First-principles data

* Mg3Ni3MnO8 (space group R-3m): r2SCAN+U maximum local moment m_max 2.66 μB, μ_0M 0.24 T, energy by which FM order is favored over the best competing order -10 meV per magnetic atom
* tetragonal manganese titanium oxide (MnTi₂O₄) (space group I4₁/a): r2SCAN+U+rVV10 (remark: the magnetic order is undecided) maximum local moment m_max 4.04 μB, μ_0M 0.43 T, energy by which FM order is favored over the best competing order -21 meV per magnetic atom
* La2NiRuO6 (space group P21/c): r²SCAN maximum local moment m_max 1.57 μB, energy by which FM order is favored over the best competing order -11 meV per magnetic atom
* tetragonal manganese palladium arsenide (MnPd₂As) (space group I4/mmm): r²SCAN maximum local moment m_max 4.13 μB, μ_0M 0.78 T, magnitude of the spin polarisation P at the Fermi energy 55 %, energy by which FM order is favored over the best competing order 22.7 meV per magnetic atom
* tetragonal barium vanadium oxide (Ba₂VO₄) (space group I4/mmm): r²SCAN maximum local moment m_max 0.75 μB, μ_0M 0.00 T, energy by which FM order is favored over the best competing order -66 meV per magnetic atom
* orthorhombic cobalt hydride (Co₂H) (space group Pnnm): r²SCAN maximum local moment m_max 1.70 μB, μ_0M 1.66 T, magnitude of the spin polarisation P at the Fermi energy 64 %, energy by which FM order is favored over the best competing order 144.5 meV per magnetic atom
* monoclinic BaSrMnGaO₅ (space group Cm): r2SCAN+U+rVV10 maximum local moment m_max 3.30 μB, μ_0M 0.00 T, energy by which FM order is favored over the best competing order -14 meV per magnetic atom
* tetragonal calcium manganese nitride (Ca₃Mn₅N₈) (space group P4̄): r²SCAN (remark: the magnetic order is undecided) maximum local moment m_max 3.45 μB, μ_0M 0.40 T, magnitude of the spin polarisation P at the Fermi energy 11 %
* L21 Cu₂MnAl: r²SCAN maximum local moment m_max 3.73 μB, μ_0M 0.86 T, magnitude of the spin polarisation P at the Fermi energy 9 %, energy by which FM order is favored over the best competing order 95.9 meV per magnetic atom [experiment: ordered moment 3.7 μB (for Mn, 77 K, neutron diffraction), saturation magnetisation 0.912 T (low temperature, T to 0 K)]
* VNi2Rh (space group I4/mmm): r²SCAN maximum local moment m_max 0.30 μB, μ_0M 0.09 T, magnitude of the spin polarisation P at the Fermi energy 53 %
* orthorhombic CoIBr (space group I2₁2₁2₁): r2SCAN+U maximum local moment m_max 2.57 μB, μ_0M 0.00 T, energy by which FM order is favored over the best competing order -26 meV per magnetic atom
* trigonal bismuth manganese tantalum oxide (BiMnTaO₆) (space group P3̄1c): r2SCAN+U maximum local moment m_max 2.62 μB, μ_0M 0.00 T, energy by which FM order is favored over the best competing order -1.4 meV per magnetic atom
* orthorhombic cerium yttrium scandium oxide (CeYSc₂O₆) (space group Pmn2₁): r2SCAN+U (remark: the magnetic order is undecided) maximum local moment m_max 0.92 μB, μ_0M 0.00 T, energy by which FM order is favored over the best competing order 0.0 meV per magnetic atom
* hexagonal Mn₃Ru₃BAs₂ (space group P6̄2m): r²SCAN maximum local moment m_max 3.72 μB, μ_0M 1.23 T, magnitude of the spin polarisation P at the Fermi energy 58 %, energy by which FM order is favored over the best competing order 101 meV per magnetic atom
* orthorhombic strontium iron indium oxide (Sr₂FeInO₅) (space group Ima2): r2SCANh maximum local moment m_max 3.68 μB, μ_0M 0.00 T, energy by which FM order is favored over the best competing order -129 meV per magnetic atom
* cubic barium nickel tantalum oxide (Ba₂NiTaO₆) (space group Fm3̄m): r2SCAN+U maximum local moment m_max 1.41 μB, μ_0M 0.09 T, magnitude of the spin polarisation P at the Fermi energy 100 %, energy by which FM order is favored over the best competing order 4.6 meV per magnetic atom
* Tl2Cu2MgO4 (space group I4/mmm): r2SCAN+rVV10 maximum local moment m_max 0.51 μB, μ_0M 0.00 T, energy by which FM order is favored over the best competing order -57 meV per magnetic atom
* orthorhombic sodium silver manganese telluride (NaAgMnTe₂) (space group Fdd2): r2SCANh maximum local moment m_max 4.44 μB, μ_0M 0.00 T, energy by which FM order is favored over the best competing order -52 meV per magnetic atom
* trigonal nickel gallium sulfide (space group P3̄m1): r²SCAN maximum local moment m_max 1.44 μB, μ_0M 0.17 T, energy by which FM order is favored over the best competing order 0.0 meV per magnetic atom
* murdochite-type Ni₆MnO₈: r2SCAN+U maximum local moment m_max 2.66 μB, energy by which FM order is favored over the best competing order -93 meV per magnetic atom
* trigonal magnesium vanadium chloride (Mg₂VCl₆) (space group P3̄1m): r2SCAN+U+rVV10 maximum local moment m_max 2.49 μB, μ_0M 0.00 T, energy by which FM order is favored over the best competing order -1 meV per magnetic atom
* rhombohedral manganese cobalt antimonide (Mn₂Co₅Sb) (space group R3̄m): r²SCAN maximum local moment m_max 3.46 μB, μ_0M 1.79 T, magnitude of the spin polarisation P at the Fermi energy 19 %, energy by which FM order is favored over the best competing order 80 meV per magnetic atom
* tetragonal europium rhodium germanide (EuRh₂Ge₂) (space group I4/mmm): r²SCAN maximum local moment m_max 6.77 μB, μ_0M 0.89 T, magnitude of the spin polarisation P at the Fermi energy 43 %, energy by which FM order is favored over the best competing order 4 meV per magnetic atom
* tetragonal sodium lanthanum iron oxide (NaLa₃Fe₄O₁₂) (space group I4/mmm): r²SCAN maximum local moment m_max 3.42 μB, μ_0M 0.00 T, magnitude of the spin polarisation P at the Fermi energy 0.0 %, energy by which FM order is favored over the best competing order -34 meV per magnetic atom
* monoclinic palladium(II) disulfate (space group P2₁/c): r²SCAN maximum local moment m_max 1.40 μB, μ_0M 0.00 T, energy by which FM order is favored over the best competing order -9 meV per magnetic atom
* hexagonal Ti₃Cr₃SbAs₂ (space group P6̄2m): r²SCAN maximum local moment m_max 2.92 μB, μ_0M 0.55 T, magnitude of the spin polarisation P at the Fermi energy 34 %, energy by which FM order is favored over the best competing order 80 meV per magnetic atom
* RbVWCl6 (space group Cm): r2SCAN+U+rVV10 maximum local moment m_max 2.41 μB, μ_0M 0.00 T
* Cs2MnVO4 (space group I-4): r2SCAN+rVV10 maximum local moment m_max 3.83 μB, μ_0M 0.32 T, energy by which FM order is favored over the best competing order -34 meV per magnetic atom
* monoclinic radium chromium tungsten oxide (Ra₂CrWO₆) (space group C2/m): r2SCAN+U+rVV10 maximum local moment m_max 2.32 μB
* tetragonal chromium(II) selenide (space group P4/nmm): PBEsol (remark: the magnetic order is undecided) maximum local moment m_max 0.36 μB, μ_0M 0.11 T, magnitude of the spin polarisation P at the Fermi energy 71 %, energy by which FM order is favored over the best competing order 0.0 meV per magnetic atom [experiment: CrSe (phase not stated): ordered moment 2.9 μB (for Cr, in the basal plane, only the component perpendicular to c; non-collinear umbrella structure, total moment is larger, neutron diffraction)]
* tetragonal iron cobalt arsenide (Fe₂CoAs) (space group P4/mmm): r²SCAN maximum local moment m_max 2.98 μB, μ_0M 1.79 T, magnitude of the spin polarisation P at the Fermi energy 62 %, energy by which FM order is favored over the best competing order 5 meV per magnetic atom
* monoclinic lithium iron indium oxide (Li₃Fe₂InO₆) (space group C2/m): r2SCAN+U maximum local moment m_max 4.01 μB, μ_0M 0.00 T, energy by which FM order is favored over the best competing order -3 meV per magnetic atom